[r²SCAN] orthorhombic NiTlBi2 (Pnma, #62): modulus of rigidity (G) = 9 GPa, Young's modulus = 25 GPa
[r²SCAN] trigonal Na2PbS2 (P-3, #147): calculated band gap = 2.08 eV
[r2SCANh] monoclinic TlIn6Al8IrO24 (P2/m, #10): calculated band gap = 1.92 eV
[r²SCAN] orthorhombic HfIrAs (Pnma, #62): modulus of rigidity (G) = 83 GPa, Young's modulus = 219 GPa
[r2SCAN+rVV10] tetragonal CsLi2Ba2Pt2 (I4/mmm, #139): mean atomic volume = 32.1 Å^3/atom
[r²SCAN] tetragonal MgNb2Ir2Zn3 (1 1 0) surface (I-42d, #122): surface energy per unit area = 1.97 J/m^2
[HSE06] tetragonal Sn2GeO6 (P-421m, #113): net magnetization = 0.00 μB/atom
[HSE06] tetragonal GaAlTeO6 (P42nm, #102): calculated direct gap E_g^dir = 3.69 eV, calculated band gap in the presence of spin-orbit coupling = 3.70 eV
[HSE06] delafossite YCuO2 (R-3m, #166): calculated direct gap E_g^dir = 4.02 eV, calculated band gap in the presence of spin-orbit coupling = 3.92 eV, calculated density = 5.00 g cm⁻³, energy relative to competing phases = -16 meV per atom [expt.: YCuO2 (phase not stated): optical gap = 3.5 eV]
[r2SCAN+rVV10] CsHf12In3Bi3 (Amm2): calculated density = 11.17 g cm⁻³, energy relative to competing phases = 71 meV per atom, cohesive energy of the solid = 5.27 eV atom⁻¹, total density of states (TDOS) at E_F = 0.73 per eV per atom
[r2SCAN+rVV10] orthorhombic Ta3Se7 (Pmmn, #59), NSP calculation: calculated density = 8.17 g cm⁻³, cohesive energy of the solid = 5.22 eV atom⁻¹, total density of states (TDOS) at E_F = 0.293 per eV per atom
[r²SCAN] rhombohedral Li8ThO6 (0001) surface (R-3, #148) (remark: on (0001), C next to Li, H to O): dissociative adsorption barrier of gas-phase CH4 (r2SCAN) = 0.90 eV, ΔE‡_diss(CH4*, r²SCAN) = 0.99 eV, transition-state energy E_TS for dissociative adsorption of CH4 (r²SCAN) = 0.90 eV, energy of dissociatively adsorbed CH4 with adjacent fragments, using the r²SCAN functional = 0.77 eV
[r²SCAN] cubic ordered NiGe0.25Si1.75 (P-43m, #215): mean atomic volume = 13.3 Å^3/atom
[r²SCAN] tetragonal ordered In0.2Al0.8N (I-4, #82): electronic dielectric permittivity ε_el (r2SCAN meta-GGA) = 4.75 [expt.: In0.2Al0.8N (alloy, P63mc): electronic permittivity = 4.57 (film, in the basal plane, 300 K, spectroscopic ellipsometry)]
[r²SCAN] hexagonal Sc2MnAl3 (P63/mmc, #194): ΔE_f = -0.50 eV atom⁻¹
[r2SCAN+rVV10] hexagonal indium nitride (P63mc, #186): modulus of rigidity (G) = 55 GPa, Young's modulus = 145 GPa
[r2SCAN+U] monoclinic Ni9O14 (C2, #5): surface V_O formation energy = 0.56 eV
[r2SCAN+rVV10] triclinic NiSe6I2 (P-1, #2): modulus of rigidity (G) = 13 GPa, Young's modulus = 31 GPa
[HSE06] bixbyite alumina: ε(0) = 9.5 [expt.: Al2O3 (R-3c): static permittivity = 9 (substrate ceramic, at 1 MHz)]
[r²SCAN] cubic Ce3Ni3Sb4 (I-43d, #220): bulk modulus = 96 GPa
[the study of adsorption in BEEF-vdW (on RPBE's structures)] rhombohedral Hf5S8 (0001) surface (R-3m, #166), slab: large: BEEF-vdW ensemble spread of the H* binding energy = 0.12 eV
[r²SCAN] tetragonal LaV2CP2 (P4/mmm, #123): mean atomic volume = 14.8 Å^3/atom
[r²SCAN] monoclinic Nb2Be17 (C2/m, #12): calculated band gap = 0.00 eV [expt.: Nb2Be17 (rhombohedral, R-3m): band gap = 0 eV (a metal, no gap)]
[r²SCAN] triclinic Gd8V7O24 (P-1, #2): maximum on-site magnetic moment = 6.85 Bohr magnetons, saturation magnetization = 1.16 T, ferromagnetic stabilization energy relative to the lowest competing magnetic order = -17 meV per magnetic atom
[r²SCAN] hexagonal YNi3Rh3As4 (P-6m2, #187): net magnetization = 0.00 μB/atom
[HSE06] cubic SnSi2N4 (Fd-3m, #227): calculated band gap = 3.97 eV
[r2SCAN+U] Y18MnMo5O36 (P-3): ΔE_f = -3.47 eV atom⁻¹
[r2SCAN+U] Al3VO6 (R-3): modulus of rigidity (G) = 119 GPa, Young's modulus = 309 GPa
[r²SCAN] RhIrP (Fm-3m): net magnetization = 0.00 μB/atom
[PBE0] rhombohedral calcium hexafluorosilicate (R-3, #148): calculated direct gap E_g^dir = 10.51 eV, calculated density = 2.50 g cm⁻³ [expt.: CaSiF6 (phase not stated): density = 2.66 g/cm³ (291 K)]
[r²SCAN] orthorhombic W4Ni6Pd5 (Immm, #71): net magnetization = 0.00 μB/atom
[r²SCAN] tetragonal PaBO4 (I41/amd, #141): modulus of rigidity (G) = 83 GPa, Young's modulus = 221 GPa